DFT results

cerium tetraboride (CeB4) [P4/mbm, No. 127]
functional: vdW-DF2
E_form: -0.56 eV per atom

BiCu3O2(SeO3)2Cl [Pmmn]
functional: B3LYP
E_form: -0.91 eV per atom

α-tantalum hemicarbide
functional: PET-OMATPES (a learned potential that was trained on r2SCAN), at its own relaxed structure and not DFT's
E_form: -0.69 eV per atom
experimental value: formation enthalpy = -51 kcal/mol (298 K)

AgHf [P4/nmm, No. 129]
functional: vdW-DF-cx
E_form: -0.15 eV per atom

wurtzite gallium nitride
functional: vdW-DF3-opt2
E_form: -0.59 eV per atom
experimental value: formation enthalpy = -37.7 kcal/mol, or -0.817 eV/atom (standard heat of formation extracted from N2 equilibrium pressure curve, equilibrium N2 pressure)

Td-tungsten ditelluride
functional: HSE06, corrected for spin-orbit coupling
E_form: -0.14 eV per atom
experimental value: formation enthalpy = -38 kJ/mol (single crystal, 298.15 K, fluorine combustion calorimetry)

M'-YTaO4 [P2/c]
functional: LAK
E_form: -3.61 eV per atom
experimental value: formation enthalpy = -2067 kJ/mol (M' monoclinic, powder, 298 K, oxide melt solution calorimetry with literature oxide enthalpies)

IrNb3 [Pm-3n, No. 223]
functional: PBE+D3
E_form: -0.43 eV per atom

spinel-type potassium tetracyanocadmate
functional: r2SCANh
E_form: -0.12 eV per atom

cubic barium stannate
functional: r2SCAN+rVV10
E_form: -2.56 eV per atom

CuAu-I-type platinum manganese
functional: LAK
E_form: -0.76 eV per atom

tungsten tetraboride (WB4) [P63/mmc, No. 194]
functional: BEEF-vdW
E_form: -0.23 eV per atom

chromium(III) sulfate (Cr2(SO4)3) [R-3, No. 148]
functional: rVV10
E_form: -1.55 eV per atom
experimental value: formation enthalpy = -1.8442 eV/atom (298 K)

KInTe2O6 [Pnma, No. 62]
functional: PBE+D3
E_form: -1.39 eV per atom

cubic magnesium stannide
functional: PBE0
E_form: -0.25 eV per atom
experimental value: formation enthalpy = -75 kJ/mol, or -0.26 eV/atom (experimental value quoted from earlier work)

B3 aluminum phosphide
functional: vdW-DF3-opt2
E_form: -0.66 eV per atom
experimental value: formation enthalpy = -164.4 kJ/mol (cubic, 298 K)

chalcopyrite cadmium tin phosphide [I-42d, No. 122]
functional: r2SCAN0
E_form: -0.20 eV per atom
experimental value: formation enthalpy = -89.8 kJ/mol, or -0.233 eV/atom

monazite-type strontium chromate
functional: PBE0
E_form: -2.22 eV per atom
experimental value: formation enthalpy = -1435 kJ/mol (monoclinic)

L12 CrPt3 [Pm-3m]
functional: AM05
E_form: -0.23 eV per atom

B33 PtHf [Cmcm, No. 63]
functional: PBE
E_form: -1.13 eV per atom
experimental value: formation enthalpy = -226 kJ/mol, or -1.171 eV/atom (experimental value quoted from Gachon et al.)

nickel orthoborate kotoite
functional: B3LYP
E_form: -2.01 eV per atom

B2 AlSc [Pm-3m, No. 221]
functional: MACE-MPA-0 (a learned potential that was trained on PBE), at its own relaxed structure and not DFT's
E_form: -0.45 eV per atom

rocksalt calcium telluride
functional: HSE06+D3
E_form: -1.92 eV per atom
experimental value: formation enthalpy = -263.6 kJ/mol, or -1.366 eV/atom (B1, 298.15 K)

spinel CdTm2S4
functional: r2SCAN0
E_form: -2.06 eV per atom

V2NaO4 [C2/c, No. 15]
functional: LDA
E_form: -2.56 eV per atom

chalcopyrite zinc tin arsenide [I-42d, No. 122]
functional: SCAN
E_form: -0.20 eV per atom
experimental value: formation enthalpy = -58.6 kJ/mol, or -0.152 eV/atom

Na2SO3 [P-3]
functional: optB88-vdW
E_form: -1.83 eV per atom
experimental value: formation enthalpy = -1100.8 kJ/mol, or -1.9015 eV/atom (298 K)

Co2TiSi [Fm-3m]
functional: revPBE
E_form: -0.64 eV per atom
experimental value: formation enthalpy = -245 kJ/mol (give or take 0.018, at 298 K, by direct synthesis calorimetry)

alpha-tin selenide
functional: vdW-DF-cx
E_form: -0.45 eV per atom
experimental value: formation enthalpy = -21.7 kcal/mol, or -0.471 eV/atom (298 K, hot-zone calorimetry)

perovskite TiYO3
functional: PBEsol
E_form: -3.31 eV per atom

CaZn2N2 [P-3m1]
functional: r2SCAN+D4
E_form: -0.59 eV per atom

α-sodium tetraborate
functional: MS2
E_form: -2.40 eV per atom
experimental value: formation enthalpy = -786.6 kcal/mol (298 K, crystalline)